Calculated properties

When the (11-20) surface of CoNiSi4 (R-3m, #166) (slab thickness = 3.7 Å) is calculated with DFT (LDA), the work function Φ is 4.93 eV.

When a free-standing 2D crystal of CNH6F (R3m, #160) (3L) is calculated with PBEsol+D3(BJ) (remark: doubtful), the ionization potential (IP) is 7.78 eV.

We ran HSE06@PBE on a (11-20) film of MgZnSe2 (about 10 Å thick, with O for the outermost Se) and found that its calculated direct gap Eg,dir is 2.768 eV.

When the (001) surface of monoclinic HfO2 (slab thickness = 10.3 Å) is calculated with r²SCAN+rVV10, the conduction band minimum below the vacuum level is 3.21 eV. When HfO2 (phase not stated) is measured, the electron affinity is 2.5 eV.

When the (110) surface of SiO2 (C2221, #20) (slab thickness = 13.0 Å) is calculated with DFT-PBEsol, the surface energy γ is 1.84 J m-2. When SiO2 (amorphous) is measured, the mean surface energy is 0.27 J/m² (surface enthalpy).

When Pb2SSe (R-3m, #166) is calculated with rev-vdW-DF2, the average volume per atom is 28.9 A^3/atom.

When Cu is calculated with DFT-PBE, the average volume per atom is 12.0 A^3/atom. Experiment gives it a volume of 11.50 Å³/atom (diffraction).

When the (111) surface of Mo (slab thickness = 5.5 Å) is calculated with revPBE, the average DOS within approximately ±0.2 eV of the Fermi level is 1.274 states/eV per atom.

We ran DFT-PBEsol on the (001) surface of MnP-type IrSi (slab thickness = 12.5 Å) and found that its work function Φ is 4.85 eV. In experiments on IrSi (Pnma), the work function is 5.08 eV (photoemission in UHV).

We ran DFT-PBEsol on a neutral vanadium vacancy defect in VTaC2 (P4/mmm, #123) (calculated in a cell of 32 atoms) and found that its average DOS within approximately ±0.4 eV of the Fermi level is 0.447 states/eV per atom.

When a neutral Si vacancy defect (next to 4 Si) in Ge3Si5 (Amm2, #38) (32-atom simulation cell, +4.5% equibiaxial strain parallel to (001)) is calculated with DFT-PBEsol, the average outward breathing displacement of the defect's nearest neighbours is -0.165 Å and the displacement d_max of the most displaced host atom is 0.203 Å.

When Bi substituting for Se in ZrTiS3Se (P3m1) (1 in 4) is calculated with SevenNet-l3i5 (machine-learned potential) (remark: doubtful: it includes the strain energy of another functional's geometry), the ΔE_sub is 2.29 eV.

We ran DFT-PBEsol on the (010) surface of Mg5ZnO6 (Cmmm, #65) (slab thickness = 6.3 Å) and found that its conduction band minimum below the vacuum level is 2.13 eV.

We ran PBE+D3(BJ) on a free-standing 2D crystal of β-InSe (2L) and found that its conduction band minimum below the vacuum level is 4.55 eV. As measured, InSe (layered, R3m) has an electron affinity of 4.45 eV (few layers).

When the (11-20) surface of CaGa2 (P63/mmc, #194) (slab thickness = 4.5 Å) is calculated with DFT-PBE, the average nearest-neighbour interatomic distance is 2.738 Å, the separation of the film's two opposite outermost atomic planes is 2.554 Å and the minimum atomic pair distance r_min is 2.582 Å.

When a free-standing 2D crystal of Ga2SeS (R3m, #160) (3L) is calculated with PBEsol+D3(BJ) (remark: doubtful), the ionization potential (IP) is 5.16 eV.